Within EAM (force field), a (100)-oriented Fe4Ni5Pd4 surface [I4/m] (14.0 Å thick film) is found to have a surface energy of 1.74 J/m2.
Ag replacing Ni (Ag(Ni)) (site 3 of 5) in Ni12Sb3Zn [P4/mmm] (8.33% Ag doping) was studied in DFT-LDA, where its density of states within about 0.4 eV of the Fermi level equals 0.803 states/eV per atom.
a (0001)-oriented V4W surface [R-3m] (13.0 Å thick film) was studied in HSE06 hybrid DFT, where its density of states within about 0.2 eV of the Fermi level equals 0.946 states/eV per atom.
YRuZn2 [I4/mmm] was studied in DFT (PBEsol) (remark: without LO-TO splitting), where its highest zone-center phonon frequency equals 241 cm-1.
a (010)-oriented ordered Mg0.5Cd0.5Se0.5Te0.5 surface [Cc] (8.8 Å thick film) was studied in DFT-LDA, where its electron affinity equals 4.03 eV.
Within r2SCAN+SOC, a (001)-oriented In2PtSc surface [Cmcm] (15.1 Å thick film) is found to have a work function of 4.06 eV.
Within HSE06 hybrid DFT, Ag2Zn4AlGaO8 [Amm2] is found to have an energy of mixing from AgZn2AlO4 and AgZn2GaO4 in the I-42m structure of 0.990 meV/atom.
Within HSE06 hybrid DFT, Ba2CaMoO6 [C2/m] is found to have a calculated widest gap near the Fermi level of 3.580 eV and a calculated gap between filled and empty levels of 3.580 eV.
N2ScY [C2/m] was studied in r2SCAN meta-GGA, where its calculated widest gap near the Fermi level equals 0.479 eV and its calculated gap between filled and empty levels equals 0.479 eV.
ordered Cd0.8Hg0.2S0.8Se0.2 [Imm2] was studied in HISS, where its calculated smallest direct gap equals 1.782 eV.
Within AM05, Cd3Se7Zn4 [R3] is found to have a calculated widest gap near the Fermi level of 0.885 eV and a calculated gap between filled and empty levels of 0.885 eV.
The (001) surface of Sc2Ta3C4 [C2/m] (20.6 Å film) was studied in HSE06 hybrid DFT, where its calculated band gap equals 0.00 eV.
AlNbNi2 [P4/mmm] was studied in DFT (PBEsol), where its elastic Debye temperature equals 475.7 K. Measurements on AlNbNi2 (Fm-3m) find a Debye temperature of 280 K (calorimetric, low-temperature specific heat).
Al substituting for Sn in ScPdCuSn [F-43m] (1 in 8) was studied in OFR2, where its density of states within about 0.4 eV of the Fermi level equals 0.389 states/eV per atom.
a (11-20)-oriented AsISr2 surface [R-3m] (18.2 Å thick film) was studied in DFT (PBEsol), where its calculated smallest direct gap equals 1.171 eV.
Within r2SCAN meta-GGA, a (110)-oriented F8Fe2Hf surface [I-42m] (3.5 Å thick film) is found to have a largest spin moment on one atom of 3.400 μB.